Calculated properties

With MACE-MPA-0 (machine-learned potential), we obtain for rhombohedral NiAgAl₃ [R3m] a volume of 15 Å3/atom.
With PET-OMat-S (machine-learned potential), we obtain for tetragonal Ta₈Ni₃Pt [P422] a volume of 16 Å3/atom.
With PET-OMat-S (machine-learned potential), we obtain for monoclinic VNbO₄ [C2/m] a volume of 13 Å3/atom.
With DFT (PBEsol), we obtain for monoclinic AgCdAlTe₃ [Cm] a volume of 31 Å3/atom.
Calculations on tetragonal Fe₃Ni₃Pt [I4mm] with EAM (force field) yield a volume of 11 Å3/atom.
With MACE-MPA-0 (machine-learned potential), we obtain for trigonal Sn₃SiO₈ [P3m1] a volume of 26 Å3/atom.
With PET-OMAD-S+D3(BJ) (machine-learned potential), we obtain for monoclinic Sn₂BiSbSeS₄ [Cm] a volume of 24 Å3/atom.
Calculations on ZrVSb [I4/mmm] with PET-OMAD-S (machine-learned potential) yield a volume of 19 Å3/atom.
With DFT-LDA, we obtain for MgPt3O8 [R-3m] a volume of 11 Å3/atom.
With BLYP, we obtain for hexagonal Hf₂NbB₆ [P6/mmm] a volume of 10 Å3/atom.
With MACE-MPA-0 (machine-learned potential), we obtain for tetragonal CoNi₂Cu₂ [I4mm] a volume of 11 Å3/atom.
With DFT (PBEsol), we obtain for cubic TiAgCuAl [F4̄3m] a volume of 15 Å3/atom.
When FeAsO4 (P21/c) is measured, the volume is 12.36 Å³/atom (diffraction). With DFT (PBEsol), we obtain for FeAsO4 [Pmn21] (remark: not the ground state) a volume of 11 Å3/atom.
With r2SCAN+D3(BJ)-ATM, we obtain for monoclinic Mg₂Cd₂S₃Se [Cm] a volume of 25 Å3/atom.
Calculations on orthorhombic In₂MnTeO₈ [Cmmm] with r2SCAN meta-GGA yield a volume of 12 Å3/atom.
With HSE06 hybrid DFT, we obtain for monoclinic AlSbO₄ (aluminum antimonate) [C2/m] a volume of 12 Å3/atom.
Calculations on Sb4Se3Te3 [Immm] with r2SCAN meta-GGA yield a volume of 29 Å3/atom.
Measurements on Sr2CuO2Br (R-3m) find a volume of 22.21 Å³/atom (diffraction). With DFT (PBEsol), we obtain for rhombohedral Sr₂CuO₂Br [R3̄m] a volume of 22 Å3/atom.
With HSE06 hybrid DFT, we obtain for tetragonal Cs₂AuMnBr₆ [I4/mmm] a volume of 36 Å3/atom.
With EAM (force field), we obtain for triclinic Ta₈AgAu₃ [P1] (remark: doubtful: it relaxed to a cell whose proportions differ from the given one's by over 8%) a volume of 18 Å3/atom.
Calculations on monoclinic Ca₂NbN₃ [C2/c] with DFT (PBEsol) yield a volume of 15 Å3/atom.
With WC, we obtain for CsTlSe2 [I4/mcm] a volume of 33 Å3/atom.
Calculations on orthorhombic Ti₃CAs [Cmcm] with PET-MAD-S 1.6 (machine-learned potential) yield a volume of 14 Å3/atom.
With r2SCAN+SOC, we obtain for Ta5Nb [R-3m] a volume of 19 Å3/atom.
With r2SCAN+SOC, we obtain for rhombohedral YScAl₂N₄ [R3m] a volume of 11 Å3/atom.
With r2SCAN meta-GGA, we obtain for Zr2Sn [P4/nmm] a volume of 23 Å3/atom.
With DFT (PBEsol), we obtain for Cu2HgSiS3Se [Cm] a volume of 20 Å3/atom.
With PET-OMat-S (machine-learned potential), we obtain for orthorhombic Mg₄SnSe₅ [Imm2] a volume of 29 Å3/atom.
Calculations on orthorhombic Zr₂VGe₆ [C222] with DFT (PBEsol) yield a volume of 17 Å3/atom.
Calculations on monoclinic Cd₂SnGeP₂As₂ [C2] with DFT (PBEsol) yield a volume of 25 Å3/atom.
Calculations on Pd4Si [P4/nbm] with PET-OMAD-S (machine-learned potential) yield a volume of 15 Å3/atom.
With r2SCAN meta-GGA, we obtain for Ti2V2Ir [I4/mmm] a volume of 15 Å3/atom.